Simulation summary

- Cd2SSe (P3m1), neutral S-on-Se antisite, 36-atom cell: GGA-PBE calculated largest spacing between adjacent energy levels near the Fermi level 0.808 eV, calculated E_LUMO − E_HOMO 0.808 eV
- 2H-aluminium nitride, Pb_Al, 6.25% Pb doping, +1% biaxial strain in the (0001) plane: r²SCANh calculated largest spacing between adjacent energy levels near the Fermi level 2.330 eV, calculated E_LUMO − E_HOMO 1.004 eV, total spin magnetic moment of the cell 0.999 μB, maximum local spin moment 0.190 μB; vs experimental value: undoped AlN (2H, P63mc): band gap 6.05 eV (direct)
- Sr2GaSbO6 (I4/m), neutral Sb vacancy, 40-atom cell: GGA-PBEsol calculated largest spacing between adjacent energy levels near the Fermi level 2.325 eV, calculated E_LUMO − E_HOMO 0.000 eV; vs experimental value: undoped Sr2GaSbO6 (I4/m): band gap 3.52 eV (powder, 295 K, diffuse reflectance)
- Cd2ZnTe3 (I-4m2), Cu substituting for Zn, 1 in 5: GGA-PBEsol calculated largest spacing between adjacent energy levels near the Fermi level 0.719 eV, calculated E_LUMO − E_HOMO 0.000 eV
- Mg2OsH6 (Fm-3m), Sr substituting for Mg, 1 in 8: HSE calculated largest spacing between adjacent energy levels near the Fermi level 4.453 eV, calculated E_LUMO − E_HOMO 4.453 eV
- SbSeI (Pnma), P substituting for Se, 1 in 8: PBE+D3(BJ) calculated largest spacing between adjacent energy levels near the Fermi level 1.085 eV, calculated E_LUMO − E_HOMO 0.000 eV; vs experimental value: undoped SbSeI (Pnma): optical gap 1.66 eV (single crystal, 300 K, optical transmission)
- CaO₄Zn₃ (Amm2, No. 38): WC calculated largest spacing between adjacent energy levels near the Fermi level 1.174 eV, calculated E_LUMO − E_HOMO 1.174 eV
- Ga₃InSe₃Te (P3m1, No. 156): vdW-DF-cx calculated largest spacing between adjacent energy levels near the Fermi level 0.259 eV, calculated E_LUMO − E_HOMO 0.000 eV
- Pb5S4Te (C2/m): HSE calculated largest spacing between adjacent energy levels near the Fermi level 1.014 eV, calculated E_LUMO − E_HOMO 1.014 eV
- S₇TeW₄ (P3m1, No. 156), Mo_W (site 4 of 4), 1/12 substitution: PBE0@PBE calculated largest spacing between adjacent energy levels near the Fermi level 1.510 eV, calculated E_LUMO − E_HOMO 1.510 eV
- BiTe (bismuth monotelluride) (P3̄m1, No. 164): PBE+D4 calculated largest spacing between adjacent energy levels near the Fermi level 0.293 eV, calculated E_LUMO − E_HOMO 0.293 eV
- O₈SiSn₃ (C2/m, No. 12), V_Sn[0] (site 2 of 2), periodic cell with 36 atoms: GGA-PBE calculated largest spacing between adjacent energy levels near the Fermi level 1.270 eV, calculated E_LUMO − E_HOMO 0.000 eV